Calculated properties

[SevenNet-0 (machine-learned potential)] CuBiSeO (P4/nmm), neutral bismuth-on-copper antisite defect, 32-atom simulation cell, with respect to the elemental phases: E_f = 1.48 eV
[DFT-LDA] PtTe (R-3m), bromine replacing tellurium, 1 of 14 replaced: density of states within about 0.4 eV of the Fermi energy = 0.448 states/eV per atom
[DFT (PBEsol)] beta-Sn3N4 (P63/m): Debye temperature from elastic constants = 303.7 K
[DFT (PBE)] K3BrI2 (P-3m1), (10-10) surface, 8.6 Å film: surface energy σ = 0.22 J/m²
[PBE+D3(BJ)] Ag2S (Cmcm), neutral Ag interstitial, under -1% of biaxial strain in the (001) plane, 24-atom cell, S-rich (remark: doubtful: it includes the strain energy of another functional's geometry): E_f = 0.36 eV
[rev-vdW-DF2] Ag, neutral oxygen at an interstitial site, supercell size: 27 atoms (remark: doubtful): density of states within about 0.4 eV of the Fermi energy = 0.306 states/eV per atom
[DFT (PBEsol)] Ge2SiN4 (Cc), neutral missing nitrogen atom (site 2 of 4), 28-atom simulation cell, with respect to the elemental phases: E_f = 3.49 eV
[PET-OMat-S (machine-learned potential)] Pd2NiPt2 (Cm): polycrystalline transverse sound velocity = 1.926 km/s, Debye temperature from elastic constants = 264.5 K
[rev-vdW-DF2] ZrSSe (C2/m), sheet, 2 layers: orientationally averaged effective hole mass (harmonic average) = 0.213 m0
[PW91] Cu2InAl3 (Fmm2), (110) surface, 6.6 Å film (remark: doubtful): density of states within about 0.2 eV of the Fermi energy = 0.312 states/eV per atom
[DFT-LDA] stishovite (SiO2), (001) surface, film thickness 6.7 Å: valence band maximum below the vacuum level = 7.11 eV [lab value: SiO2 (amorphous): ionisation energy = 9.4 eV]
[DFT-LDA] La4Se3O4 (Amm2): calculated width of the largest electronic gap close to EF = 1.170 eV, calculated HOMO-LUMO gap = 1.170 eV [lab value: optical gap = 1.9 eV (roughly, at an unstated temperature, by diffuse reflectance)]
[DFT (PBEsol)] SbVSe4 (Imma): lattice parameter a = 6.800 Å, unit cell dimension b = 7.905 Å, c-axis lattice parameter = 10.87 Å, density ρ = 5.555 g/cm³, average nearest-neighbor distance = 2.517 Å, minimum interatomic distance = 2.464 Å
[PET-OMAD-S (machine-learned potential)] V2TiZrSi8 (C222): E_form = -0.57 eV atom⁻¹
[DFT (PBEsol)] perovskite-type NbRbO3 (Amm2), neutral missing niobium atom, supercell size: 30 atoms: total spin moment per cell = 1 Bohr magnetons, largest on-site spin moment = 0.309 Bohr magnetons
[DFT (PBEsol)] B11 CuTi, (100) surface, film thickness 4.6 Å: electron work function = 3.75 eV
[DFT-LDA] TiMoN2 (P3m1), O substituting for N (site 2 of 4), 25% O (remark: doubtful: the average over energy may be far from the value at the Fermi level itself, and can even change the other way): density of states within about 0.4 eV of the Fermi energy = 0.516 states/eV per atom
[r2SCAN meta-GGA] InScCdO4 (R3m), (11-20) surface, film thickness 8.7 Å: surface energy σ = 1.13 J/m²
[revPBE] CdSnSeTe (R3m), neutral tin-on-tellurium antisite defect, 28-atom simulation cell, with respect to the elemental phases (remark: doubtful: it includes the strain energy of another functional's geometry): E_f = 1.29 eV
[WC] CoIr (R-3m), (11-20) surface, film thickness 8.0 Å (remark: not the ground state): calculated E_gap = 0.00 eV
[r2SCAN meta-GGA] Hf3VN4 (Cmmm), C substituting for N (next to 5 Hf and 1 V), 1 in 16 (remark: doubtful: it includes the strain energy of another functional's geometry): substitutional energy = 1.21 eV
[DFT (PBE)] VNiLiO4 (Cmcm), cadmium replacing lithium, 1 of 4 replaced: lattice parameter a = 5.669 Å, unit cell dimension b = 8.679 Å, c-axis lattice parameter = 6.349 Å, average distance from the dopant site to its 4 nearest neighbors = 2.228 Å, volume change per atom = 4.570 %
[DFT (PBE)] BiSrBaCl (P4/mmm) (remark: doubtful: it includes the strain energy of another functional's geometry): E_form = -1.46 eV atom⁻¹
[DFT (PBE)] Pt12GaGeSn2 (I4/mmm): E_form = -0.36 eV atom⁻¹